{"compound": "ZrRuN2", "space_group": "R-3m", "system": "-3% axial strain in the [11-20] direction", "method": "optB88-vdW", "volume per atom [Å³ per atom]": 10.6}
{"compound": "quartz-type beryllium fluoride", "space_group": "P3_121", "method": "MACE-MPA-0+D3(BJ) (machine-learned potential)", "volume per atom [Å³ per atom]": 11.7, "expt.": "volume = 11.21 Å³/atom (100 K, diffraction)"}
{"compound": "PbTi2HfO6", "space_group": "R32", "method": "SevenNet-0 (machine-learned potential)", "volume per atom [Å³ per atom]": 12.0}
{"compound": "ordered Hf0.75Zr0.25O2", "space_group": "Cmmm", "system": "at 5 gigapascals", "method": "r2SCAN meta-GGA", "volume per atom [Å³ per atom]": 10.5}
{"compound": "Nb3W3C2N4", "space_group": "Cm", "method": "DFT (PBE)", "volume per atom [Å³ per atom]": 10.5}
{"compound": "ordered Mg0.5Cd0.5C6", "space_group": "P6/mmm", "system": "at 5 gigapascals", "method": "DFT (PBEsol)", "volume per atom [Å³ per atom]": 10.5}
{"compound": "PbZnSe2", "space_group": "P-6m2", "system": "at 2 gigapascals", "method": "DFT-LDA", "volume per atom [Å³ per atom]": 27.2}
{"compound": "ordered Sn0.125Si0.375Ge0.5", "space_group": "Amm2", "method": "DFT-LDA", "volume per atom [Å³ per atom]": 22.7}
{"compound": "chromium", "space_group": "Im-3m", "method": "DFT-LDA", "remark": "doubtful", "volume per atom [Å³ per atom]": 10.8, "expt.": "volume = 11.99 Å³/atom (diffraction)"}
{"compound": "In2Sn2O7", "space_group": "C2/m", "system": "at 6 gigapascals", "method": "PET-OMAD-S (machine-learned potential)", "volume per atom [Å³ per atom]": 13.8}
{"compound": "cesium chloride", "space_group": "F-43m", "method": "DFT (PBEsol)", "volume per atom [Å³ per atom]": 55.9, "expt.": "CsCl (Pm-3m): volume = 35.04 Å³/atom (diffraction)"}
{"compound": "MnFePtNi", "space_group": "Pmm2", "system": "biaxially strained by +1% in the (010) plane", "method": "PET-OMat-S (machine-learned potential)", "volume per atom [Å³ per atom]": 13.2}
{"compound": "C5Ge2Si5", "space_group": "Pmm2", "method": "PET-MAD-S 1.6 (machine-learned potential)", "volume per atom [Å³ per atom]": 12.2}
{"compound": "KLiTa2O6", "space_group": "R32", "method": "DFT (PBEsol)", "volume per atom [Å³ per atom]": 12.0}
{"compound": "GaAl2As3", "space_group": "Imm2", "system": "at 4.5 GPa", "method": "DFT (PBEsol)", "volume per atom [Å³ per atom]": 21.6}
{"compound": "W3HfSe6Te2", "space_group": "P-6m2", "method": "rev-vdW-DF2", "volume per atom [Å³ per atom]": 22.7}
{"compound": "HfSi5C6", "space_group": "P3m1", "method": "DFT (PBEsol)", "volume per atom [Å³ per atom]": 11.1}
{"compound": "lead telluride", "space_group": "Fm-3m", "system": "at 4 gigapascals", "method": "GFN1-xTB (tight binding)", "volume per atom [Å³ per atom]": 29.0, "expt.": "PbTe (Fm-3m) at ambient pressure: volume = 29.18 Å³/atom (diffraction)"}
{"compound": "Sc2V2NiCu", "space_group": "P4/mmm", "method": "DFT (PBEsol)", "volume per atom [Å³ per atom]": 15.0}
{"compound": "ordered Hf0.375Ti0.625Si", "space_group": "Pmm2", "system": "at 10 gigapascals", "method": "DFT (PBEsol)", "volume per atom [Å³ per atom]": 14.3}
{"compound": "AuAg2Sb2", "space_group": "P-3m1", "system": "at 2 gigapascals", "method": "PET-MAD-S 1.6 (machine-learned potential)", "volume per atom [Å³ per atom]": 21.3}
{"compound": "PtIrGe2", "space_group": "Pmc21", "system": "-0.8% biaxial strain in the (001) plane", "method": "PET-OMat-S (machine-learned potential)", "volume per atom [Å³ per atom]": 16.2}
{"compound": "LiYTe2", "space_group": "R-3m", "method": "DFT (PBEsol)", "volume per atom [Å³ per atom]": 27.5}
{"compound": "GeSi13", "space_group": "R3m", "system": "-1% axial strain in the [1-100] direction", "method": "DFT (PBE)", "volume per atom [Å³ per atom]": 20.5}